Task: estimate the r²SCAN result for trigonal NiCd2O3 [P-3m1] (ferromagnetic alignment).
Answer: net moment 0.33 μB/atom

Q: What does LDA+SOC give for tetragonal Pd2USi2 [I4/mmm] (+3.6% equibiaxial strain in (001))?
A: The density of states within about 0.4 eV of the Fermi level is 1.403 states/eV per atom, the largest spin moment on one atom is 1.449 μB and the largest orbital moment on one atom, in size is 2.650 μB.
In experiments on unstrained Pd2USi2 (I4/mmm), the ordered moment is 2.3 μB (for U).

Q: What does HSE06 give for T-yttrium niobate (at 2 GPa)?
A: The computed smallest direct gap is 5.758 eV.
As measured, YNbO4 (C2/c) at ambient pressure has an optical gap of 4.4 eV (luminescence excitation spectrum).

Task: estimate the PET-OMat-S (machine-learned potential) result for Zr2NbMn2 [Immm].
Answer: energy of formation -0.07 eV/atom

Q: What does MACE-MPA-0 (machine-learned potential) give for monoclinic Mg4Ba2Si3GeO14 [Pm]?
A: The shear modulus (Hill average) is 31.74 GPa, the Young's modulus (Hill average) is 83.84 GPa, the Poisson's ratio (Hill average) is 0.321, the longitudinal speed of sound in a polycrystal is 5.863 km/s, the transverse speed of sound in a polycrystal is 3.013 km/s and the elastic Debye temperature is 408.3 K.

Task: estimate the HSE06 result for Co4NiVS8 [R3m] (remark: doubtful).
Answer: largest spin moment on one atom 2.423 μB

Q: What does GLLB-SC give for tetragonal ZnTl2F4 [I4/mmm] (+2% (001) biaxial strain, out-of-plane dimension fixed)?
A: The computed smallest direct gap is 6.728 eV.

Task: estimate the PBEsol result for trigonal Fe2MgBa3O9 [P-3m1].
Answer: computed band gap 0.54 eV

Task: estimate the PBEsol result for Nb2Co4Si3 [P-3m1].
Answer: density of states within about 0.2 eV of the Fermi level 0.841 states/eV per atom

Q: What does GFN1-xTB (tight binding) give for MgPb3Se2Te2 [R3m] (-3% biaxial strain in the (10-10) plane, other dimensions held)?
A: The energy relative to the unstrained cell is 27.20 meV/atom and the mean in-plane stress, positive in tension is -5.984 GPa.

Q: What does PBEsol give for rhombohedral In4HgP4Se [R3m] (keeping the HgIn4P4S lattice)?
A: The mean electron mass is 0.03 m_e.

Task: estimate the PBEsol result for tetragonal ordered FeIn0.2Al0.8 [P4/mmm].
Answer: volume 12.5 Å³/atom

Task: estimate the GAM result for AgBiS2 [P4mm].
Answer: volume 26.0 Å³/atom
In the lab, AgBiS2 (P-3m1) shows a volume of 22.79 Å³/atom (diffraction).

Q: What does PBEsol give for NpRh2Si2 [I4/mmm]?
A: The volume is 15.9 Å³/atom.

Task: estimate the PET-OMat-S (machine-learned potential) result for rhombohedral Al8PAs5Sb2 [R3m] (+1% equibiaxial strain in (11-20)).
Answer: energy relative to the unstrained cell 2.002 meV/atom and mean in-plane stress, positive in tension 1.301 GPa

Task: estimate the PET-OMat-S+D3(BJ) (machine-learned potential) result for CS2 [Cmce] (-2.4% biaxial strain in the (001) plane).
Answer: volume 25.5 Å³/atom

Task: estimate the HSE06 result for Ba2AuO2Br [R-3m].
Answer: computed smallest direct gap 3.597 eV

Task: estimate the PBEsol+DMFT result for CrAu7 [P4/mmm].
Answer: largest lasting moment of a d shell in the paramagnet 4.441 μB and largest instantaneous moment of a d shell 4.507 μB

Q: What does r²SCAN give for L10 AuCu [P4/mmm] (-1.5% biaxial strain in the (100) plane)?
A: The lattice constant c is 3.504 Å, the density is 14.97 g/cm³, the mean distance to the nearest neighbour is 2.682 Å, the shortest distance from Au to its first shell of neighbours is 2.682 Å, the longest distance from Au to its first shell of neighbours is 2.929 Å and the strain normal to the (100) plane is 2.475 %.
In experiments on unstrained AuCu (tetra-auricupride, P4/mmm), the density is 15.03 g/cm³. In experiments on unstrained AuCu (P4/mmm), a = 2.8, c = 3.67 Å (diffraction).

Q: What does HSE06 give for triclinic Ga2MgSSe3 [P1] (+1% uniaxial strain parallel to [001])?
A: The mean transverse strain is -0.254 %.

Q: What does PBEsol+DMFT give for monoclinic TiSn2Te2Se4 [C2/m] (-3% equibiaxial strain in (001))?
A: The largest lasting moment of a d shell in the paramagnet is 0.079 μB, the largest instantaneous moment of a d shell is 1.453 μB and the mass enhancement of the quasiparticles is 1.045.

Task: estimate the r²SCAN result for La2Fe2Al2C [C2/m].
Answer: lattice constant a 11.32 Å, lattice constant b 4.169 Å, lattice constant c 7.446 Å, density 5.672 g/cm³, mean distance to the nearest neighbour 2.228 Å and β of the conventional cell 130.7 °

Q: What does HSE06 give for rhombohedral Al3CuCo3 [R3m] (+3% [0001] uniaxial strain, lateral dimensions fixed)?
A: The computed band gap is 0.00 eV.

Q: What does PBEsol give for cubic Ta4Li3KO12 [Im-3]?
A: The shear modulus (Hill average) is 114.6 GPa, the Young's modulus (Hill average) is 270.0 GPa, the elastic constant C11 is 361.4 GPa, the elastic constant C12 is 29.22 GPa and the elastic constant C44 is 89.02 GPa.

Q: What does PET-OMAD-S+D3(BJ) (machine-learned potential) give for C4Te6 [P21/c] (at 4 GPa) (remark: without LO-TO splitting)?
A: The top optical phonon is 1482 cm-1.

Task: estimate the MACE-MPA-0+D3(BJ) (machine-learned potential) result for chalcostibite copper antimony disulfide.
Answer: volume 20.2 Å³/atom
Experimentally, it has a volume of 20.69 Å³/atom (diffraction).

Q: What does HSE06 give for orthorhombic TaHf3SiGe [Aem2] (remark: doubtful: it includes the strain energy of another functional's geometry)?
A: The energy relative to the C2 order is -2.228 meV/atom.

Task: estimate the r2SCAN-L result for Ag4SnGeSe2Te4 [Cm] (remark: doubtful: it includes the strain energy of another functional's geometry).
Answer: energy of formation -0.14 eV/atom

Task: estimate the PET-OMat-S (machine-learned potential) result for cubic Sn4Ag3Ni5Zr4 [P-43m].
Answer: bulk modulus 126 GPa

Q: What does PBEsol give for PtPdNi2SiGe3 [Pm] (-2.4% uniaxial strain along [001], other dimensions held)?
A: The density of states within about 0.2 eV of the Fermi level is 0.296 states/eV per atom, the energy relative to the unstrained cell is 6.127 meV/atom and the uniaxial stress, positive in tension is -5.792 GPa.

Q: What does PBEsol give for δ′-Ti2N [I41/amd] (+1.5% biaxial strain in the (110) plane)?
A: The volume is 12.6 Å³/atom.
When unstrained Ti2N (I41/amd) is measured, the volume is 12.58 Å³/atom (diffraction).

Q: What does HISS+SOC give for monoclinic Au2BiLuBa2Te6 [C2/m]?
A: The mean electron mass is 0.32 m_e.